BiF3 (Fm-3m): calculated and measured properties

Lattice constant a. Calculations give 5.709 Å with r2SCAN meta-GGA and 5.783 Å with DFT (PBE). Measurements give 5.86 Å (cubic), 5.865 Å (D0_3 (BiF3 type)), 5.853 Å (cubic) and 5.85 Å (BiF3 type).

Formation energy. Calculations give -2.148 eV/atom with DFT (PBE), -2.398 eV/atom with r2SCAN meta-GGA, -2.335 eV/atom with WC, -2.237 eV/atom with DFT (PBEsol), -2.361 eV/atom with revPBE+D3, -2.471 eV/atom with r2SCAN+rVV10, -2.459 eV/atom with PET-MAD-S 1.6+D3(BJ) (machine-learned potential) and -2.226 eV/atom with SevenNet-l3i5 (machine-learned potential). Measurements give -910.4 kJ/mol, or -2.359 eV/atom (formation enthalpy, cubic, 298 K) and -904 kJ/mol, or -2.34 eV/atom (formation enthalpy, cubic).

Density. Calculations give 9.135 g/cm³ with DFT (PBE), 9.49 g/cm³ with r2SCAN meta-GGA and 9.61 g/cm³ with r2SCAN+rVV10. Experiment gives 8.3 g/cm³ (cubic, 298 K).

Volume. Calculations give 12.69 Å³/atom with BLYP+D3, 11.49 Å³/atom with r2SCAN+rVV10, 11.66 Å³/atom with WC, 11.03 Å³/atom with DFT-LDA, 12.26 Å³/atom with revPBE+D3, 11.95 Å³/atom with SevenNet-l3i5 (machine-learned potential), 11.53 Å³/atom with DFT (PBEsol), 11.62 Å³/atom with PET-MAD-S 1.6 (machine-learned potential), 11.54 Å³/atom with PET-OMAD-S (machine-learned potential), 11.52 Å³/atom with PET-MAD-S 1.6+D3(BJ) (machine-learned potential), 11.63 Å³/atom with r2SCAN meta-GGA and 12.09 Å³/atom with DFT (PBE). In the lab it is 12.09 Å³/atom (295 K, diffraction) and 12.10 Å³/atom (295 K, diffraction).